At the GW (G0W0 from PBEsol) level, ordered Ga<sub>0.5</sub>Al<sub>0.5</sub>N in #160 (at 1.5 GPa) shows a computed smallest direct gap of 4.174 eV.
According to GW (G0W0 from PBE), rock-salt SrO in Fm-3m (-1% biaxial strain in the (111) plane) has a computed smallest direct gap of 4.980 eV. When unstrained SrO (NaCl type, Fm-3m) is measured, the smallest direct gap is 5.79 eV (single crystal, 2 K, direct gap at X point).
According to SCAN, dolomite (CaMgC<sub>2</sub>O<sub>6</sub>) has a computed smallest direct gap of 6.175 eV.
At the HSE06 hybrid DFT level, cubic CsK<sub>2</sub>Sb (at 1.5 GPa) shows a computed smallest direct gap of 1.969 eV. Experiment gives CsK2Sb (cubic, Fm-3m) a band gap of 1.0 eV (p-type photocathode).
According to HSE06 hybrid DFT, rhombohedral BaTiO<sub>3</sub> (at 7.5 GPa) has a computed smallest direct gap of 3.443 eV. In the lab, BaTiO3 (tetragonal, P4mm) at ambient pressure shows a smallest direct gap of 3.13 eV (single crystal, 298 K, from k^2 extrapolation, optical absorption edge).
According to HSE06@PBE, antifluorite Rb2Te in Fm-3m has a computed smallest direct gap of 2.912 eV.
At the mBJ level, the aluminum antimonide AlSb shows a computed smallest direct gap of 2.212 eV. Measurements on AlSb (F-43m) find a smallest direct gap of 2.22 eV.
According to PBE0, GaAl<sub>2</sub>P<sub>2</sub>As in #156 has a computed smallest direct gap of 3.108 eV.
According to PBE+D3(BJ), wurtzite ZnO in P63mc has a computed smallest direct gap of 0.995 eV. In the lab, it shows a band gap of 3.44 eV.
At the GW (G0W0 from PBEsol) level, low quartz (SiO<sub>2</sub>) shows a computed smallest direct gap of 9.180 eV. Experiment gives SiO2 (P42/mnm) an optical gap of 8.75 eV (single crystal, 290 K, optical absorption threshold).
According to PBE0@PBE, alpha-GeTe in R3m (+3% biaxial strain in the (11-20) plane) has a computed smallest direct gap of 1.397 eV.
According to DFT (PBEsol), GeC in #166 has a computed smallest direct gap of 1.703 eV.
At the HSE06@PBE level, rock-salt CsF in Fm-3m (at 4 GPa) shows a computed smallest direct gap of 7.479 eV.
At the DFT (PBEsol) level, the cesium gold telluride CsAu<sub>3</sub>Te<sub>2</sub> in #164 shows a computed smallest direct gap of 1.918 eV.
At the PBE0@PBE level, diamond cubic Si in Fd-3m (at 4 GPa) shows a computed smallest direct gap of 3.933 eV. In the lab, Si (diamond, Fd-3m) at ambient pressure shows a smallest direct gap of 3.4 eV (approximate).
At the DFT (PBEsol) level, LiBGeO<sub>4</sub> in #82 (-0.8% biaxial strain in the (001) plane) shows a computed smallest direct gap of 5.025 eV.
According to GW (G0W0 from PBE), zinc-blende InP in F-43m (+2% biaxial strain in the (110) plane, other dimensions held) has a computed smallest direct gap of 0.940 eV. Measurements on unstrained InP (F-43m) find a band gap of 1.42 eV (Varshni fit to 0 K).
According to HSE06@PBE, half-Heusler YPtSb (at 0.5 GPa) has a computed smallest direct gap of 0.979 eV. When YPtSb (F-43m) at ambient pressure is measured, the band gap is 0.16 eV (high-temperature resistivity).
According to PBE0@PBE, alpha-AlF<sub>3</sub> (+3% biaxial strain in the (0001) plane) has a computed smallest direct gap of 10.77 eV. Experimentally, unstrained AlF3 (R-3c) has a band gap of 11.0 eV (approximate value).
At the GW (G0W0 from PBE) level, the sodium chloride NaCl (at 6 GPa) shows a computed smallest direct gap of 8.783 eV. In experiments on NaCl (Fm-3m) at ambient pressure, the band gap is 8.5 eV.
According to HSE06@PBE, MgCdS2 in P3m1 (on the lattice of MgCdSe2) has a computed smallest direct gap of 2.406 eV.
According to DFT (PBE), ordered Mg<sub>0.75</sub>Zn<sub>0.25</sub>O in #139 has a computed smallest direct gap of 3.392 eV.
According to GW (G0W0 from PBE), InAl<sub>2</sub>P<sub>2</sub>As in #119 has a computed smallest direct gap of 2.472 eV.
At the DFT-LDA level, the sodium magnesium arsenide NaMgAs in #129 (+1% biaxial strain in the (001) plane) shows a computed smallest direct gap of 1.047 eV.
According to r2SCANh, the strontium sulfide SrS in #225 (on the lattice of BaS) has a computed smallest direct gap of 4.072 eV. When unstrained SrS (NaCl structure, Fm-3m) is measured, the smallest direct gap is 4.83 eV (2 K, at X).
According to HSE06@PBE, antifluorite Na2Se in Fm-3m (+2% biaxial strain in the (110) plane, other dimensions held) has a computed smallest direct gap of 2.775 eV.
At the DFT-LDA level, antiperovskite Ca<sub>3</sub>NSb (-1.6% uniaxial strain along [001]) (remark: doubtful: the gap is so narrow that the bands may be crossed or inverted) shows a computed smallest direct gap of 0.115 eV.
At the DFT (PBEsol) level, the aluminum phosphide AlP in #216 (on the lattice of AlAs) shows a computed smallest direct gap of 2.208 eV. When unstrained AlP (F-43m) is measured, the smallest direct gap is 3.56 eV (300 K).
According to SCAN, rock-salt NaBr in Fm-3m (-0.5% biaxial strain in the (110) plane) has a computed smallest direct gap of 4.996 eV. Experiment gives unstrained NaBr (rock-salt, Fm-3m) a band gap of 7.5 eV (approximate).
According to HSE06 hybrid DFT, tetragonal PtS (-3% biaxial strain in the (001) plane, other dimensions held) has a computed smallest direct gap of 1.749 eV. Measurements on PtS (tetragonal, B17, P42/mmc) find a band gap of 0.64 eV (polycrystal, thermal gap, p-type).
At the HSE06 hybrid DFT level, antifluorite K<sub>2</sub>Se shows a computed smallest direct gap of 3.266 eV.
At the GW (G0W0 from PBE) level, the aluminum nitride AlN (at 5 GPa) shows a computed smallest direct gap of 6.026 eV. Measurements on AlN (2H, P63mc) at ambient pressure find a band gap of 6.2 eV (direct).